CdCu [P4mm] was studied in PBEsol, where its theoretical electronic band gap equals 0.0 eV.

Within PBEsol, ruthenium (+2.25% biaxial strain in the (0001) plane) is found to have a theoretical electronic band gap of 0.0 eV. Experimentally, unstrained Ru (P63/mmc) has a band gap of 0 eV (a metal, no gap).

Cu3NPd [Pm-3m, No. 221] (-1.5% biaxial strain in the (110) plane) was studied in rSCAN, where its theoretical electronic band gap equals 0.0 eV.

Within r2SCAN, O3VY [Pnma, No. 62] (started as Pnma) is found to have a theoretical electronic band gap of 0.0 eV. Experiment gives it a band gap of 1.7 eV (perovskite, single crystal, RIXS at O K edge).